We ran r2SCAN on ScInN2 [P4/mmm, tetragonal] (remark: without LO-TO splitting) and found that its top optical phonon is 523 cm⁻¹. We ran PBE on rutile GeO2 [P42/mnm] (-1% biaxial strain in the (001) plane) (remark: without LO-TO splitting) and found that its top optical phonon is 803 cm⁻¹. Measurements on unstrained GeO2 (rutile-type, P42/mnm) find a highest zone-centre phonon of 873 cm⁻¹ (300 K, micro-Raman spectroscopy). When LaScO3 [P3m1] is calculated with SevenNet-0 (machine-learned potential) (remark: without LO-TO splitting), the top optical phonon is 589 cm⁻¹. We ran WC on rock-salt ZrN [Fm-3m] (+2.4% biaxial strain in the (001) plane) (remark: without LO-TO splitting) and found that its top optical phonon is 509 cm⁻¹. We ran LDA on ZnCdTe2 [P-4m2, tetragonal] ((001) in-plane biaxial strain of +3.6%, no out-of-plane cell relaxation) (remark: without LO-TO splitting) and found that its top optical phonon is 160 cm⁻¹. When InScB4N6 [P3m1, trigonal] is calculated with MACE-MPA-0 (machine-learned potential) (remark: without LO-TO splitting), the top optical phonon is 1085 cm⁻¹. When CdHg5Te6 [C2] is calculated with LDA (remark: without LO-TO splitting), the top optical phonon is 180 cm⁻¹. When Pb2SnTiO6 [P4/mmm] is calculated with PBE (remark: without LO-TO splitting), the top optical phonon is 740 cm⁻¹. When ZrNbN2 [P-6m2, hexagonal] ((0001)-plane biaxial strain: +0.5%) is calculated with PBEsol (remark: without LO-TO splitting), the top optical phonon is 647 cm⁻¹. We ran MACE-MPA-0 (machine-learned potential) on CrTa [Cmmm] (on the lattice of GaTa) (remark: without LO-TO splitting) and found that its top optical phonon is 135 cm⁻¹. We ran PET-MAD-S 1.6 (machine-learned potential) on Ti4Ge3C [P-43m] (remark: without LO-TO splitting) and found that its top optical phonon is 590 cm⁻¹. When CuBeN [P21/c] is calculated with PBEsol (remark: without LO-TO splitting), the top optical phonon is 956 cm⁻¹. When CoNi3SiPb3 [Pm, monoclinic] is calculated with MACE-MPA-0 (machine-learned potential) (remark: doubtful: it relaxed to a cell whose proportions differ from the given one's by over 8%; without LO-TO splitting), the top optical phonon is 406 cm⁻¹. We ran SevenNet-l3i5 (machine-learned potential) on ScGe2TaO6 [P4/mmm, tetragonal] (remark: without LO-TO splitting) and found that its top optical phonon is 782 cm⁻¹. When Hg2SSe [P-4m2, tetragonal] (lattice fixed to that of Cd2SSe) is calculated with rev-vdW-DF2 (remark: without LO-TO splitting), the top optical phonon is 230 cm⁻¹. When SnS2 [I-42d, tetragonal] is calculated with PET-OMat-S+D3(BJ) (machine-learned potential) (remark: doubtful: it relaxed to a cell whose proportions differ from the given one's by over 8%; without LO-TO splitting), the top optical phonon is 345 cm⁻¹. Experimentally, SnS2 (P-3m1) has a highest zone-centre phonon of 339 cm⁻¹ (single crystal, room-temperature far-infrared reflectivity).